Computed values

PET-OMat-S (machine-learned potential) gives a neutral Al vacancy (site 3 of 3) in trigonal GaAlP2 (space group P3m1, trigonal) (36-atom cell, from the pure elements) an E_f of 4.83 eV. PET-OMat-S (machine-learned potential) predicts that the (100) surface of PbSi2C3 (space group Imm2) (9.8 Å film) has a surface energy per unit area of 1.90 J/m2. HSE06@PBE gives the (10-10) wurtzite InP surface (space group P63mc, hexagonal) (14.2 Å film) an E_vac − E_VBM of 5.49 eV. Experimentally, InP (F-43m) has an ionisation energy of 5.7 eV (photoemission threshold). DFT-r2SCAN gives a neutral Na vacancy in O3-NaCrO2 (28-atom cell) (remark: not the ground state) a net spin magnetization integrated over the cell of 20 Bohr magnetons and a largest local magnetic moment (spin contribution) of 2.855 Bohr magnetons. DFT-PBEsol predicts that m-LaNbO4 has a separation of the closest pair of atoms of 1.855 Å. PET-OMAD-S (machine-learned potential) predicts that the (110) rock salt CdS surface (space group Fm-3m, cubic) (17.2 Å film) has a surface energy per unit area of 0.72 J/m2. DFT-PBE gives the (110) tetragonal CdZnTe2 surface (space group I-42d, tetragonal) (4.4 Å film) an electron affinity (EA) of 3.17 eV. DFT (LDA) predicts that a (110) slab of HgS (about 10 Å thick) has an E_vac − E_VBM of 5.72 eV. DFT (LDA) gives monoclinic HfSn2S5Se (space group Cm, monoclinic) (remark: doubtful: it includes the strain energy of another functional's geometry) a formation energy of -0.87 eV atom⁻¹. DFT-PBE gives the (001) B20 MnSi surface (4.5 Å film) a ⟨dNN⟩ of 2.359 Å, a geometric slab thickness excluding atomic radii of 3.053 Å and a separation of the closest pair of atoms of 2.331 Å. DFT-PBEsol predicts that Li3AgPCl (space group R3m) has a lattice parameter along the a axis of 7.088 Å, a unit cell dimension c of 8.106 Å, a mass per unit volume of 2.756 g/cm3, a ⟨dNN⟩ of 2.358 Å and a separation of the closest pair of atoms of 2.330 Å. DFT-PBEsol predicts that hcp Co has a density of states N(E) averaged over approximately EF ± 0.4 eV of 0.967 states/eV per atom, a spin polarization near EF of -46.40 % and a largest local magnetic moment (spin contribution) of 1.646 Bohr magnetons. Experiment gives it an ordered moment of 1.71 μB (powder, for Co). DFT-PBE predicts that the (110) orthorhombic Mn2AuAl surface (space group Pmmm, orthorhombic) (9.0 Å film) has a calculated energy gap of 0.00 eV. GFN1-xTB (tight binding) gives substitutional Ga on the W site in hexagonal NbWSe4 (space group P-6m2, hexagonal) (1 in 4) (remark: doubtful: it relaxed to a cell whose proportions differ from the given one's by over 8%) a density of states N(E) averaged over approximately EF ± 0.4 eV of 0.762 states/eV per atom. DFT (LDA) predicts that an ultrathin sheet of CdI2-type SnSe2 (3 layers) has an electron affinity (EA) of 5.59 eV. In experiments on SnSe2 (P-3m1), the electron affinity is 5.18 eV (n-type). optB88-vdW predicts that the (110) cubic Ta surface (space group Im-3m, cubic) (9.3 Å film) has a work function φ of 5.14 eV. As measured, it has a work function of 4.8 eV (single crystal, (110) face, linear temperature fit extrapolated to 0 K, thermionic emission). DFT-PBE gives the (111) cubic Pd3Li surface (space group Pm-3m, cubic) (6.7 Å film) a work function φ of 4.62 eV. DFT-PBEsol predicts that the (100) tetragonal CsHF2 surface (6.1 Å film) has a surface energy per unit area of 0.16 J/m2. r2SCAN+D3(BJ) predicts that the (11-20) rhombohedral CdIn4As4S surface (space group R3m, rhombohedral) (4.3 Å film) has an electron affinity (EA) of 3.58 eV. r2SCAN+rVV10 gives an ultrathin sheet of monoclinic InSe (2 layers) an E_vac − E_VBM of 5.66 eV. PET-OMAD-S (machine-learned potential) predicts that Mg2Al3InS8 (space group R-3m) has a bulk modulus K of 77 GPa. DFT-PBEsol predicts that a (001) film of ScN (about 11 Å thick) has a work function φ of 3.57 eV. DFT (LDA) predicts that the (110) cubic LiSc2Pt surface (space group Fm-3m, cubic) (4.6 Å film) has a calculated energy gap of 0.00 eV. DFT-PBEsol gives a sheet of SbRhS4 an electron affinity (EA) of 5.51 eV. DFT-r2SCAN predicts that B substituting for Ge (6-fold site) in Ge3Si3N8 (space group Imm2) (1 in 6) has a substitution energy E_sub of 1.31 eV. DFT-PBE predicts that ScBN2 (space group C2/m) has a lattice parameter along the a axis of 11.20 Å, a unit-cell parameter b of 2.703 Å, a unit cell dimension c of 5.506 Å, a mass per unit volume of 3.702 g/cm3, a ⟨dNN⟩ of 1.653 Å and a conventional unit cell angle β of 115.6 deg. DFT-r2SCAN predicts that the (110) half-Heusler NbRuSb surface (6.6 Å film) has a work function φ of 4.16 eV. DFT-PBEsol predicts that the (10-10) hexagonal MnSb surface (space group P63/mmc, hexagonal) (13.8 Å film) has a magnetic moment per atom of 1.57 μB per atom. DFT-PBEsol gives orthorhombic Ag2In2Te3Se (space group Fmm2, orthorhombic) a mass per unit volume of 5.981 g/cm3, a ⟨dNN⟩ of 2.663 Å, a lattice parameter along the a axis of 8.827 Å, a unit-cell parameter b of 8.949 Å, a unit cell dimension c of 12.75 Å and an average distance d_avg from Te to the 4 nearest atoms of 2.775 Å. DFT-PBEsol predicts that substitutional vanadium on the Cd site (site 1 of 4) in rhombohedral Cd4SeTe3 (space group R3m, rhombohedral) (25% V) has a net spin magnetization integrated over the cell of 2.959 Bohr magnetons and a largest local magnetic moment (spin contribution) of 2.446 Bohr magnetons. DFT-PBEsol predicts that the (110) surface of zinc-blende InSb (space group F-43m) (13.8 Å film) has a surface energy per unit area of 0.44 J/m2. MACE-MPA-0 (machine-learned potential) predicts that hexagonal Cr2AsSb (space group P-6m2, hexagonal) has a V/N of 18.5 Å³/atom.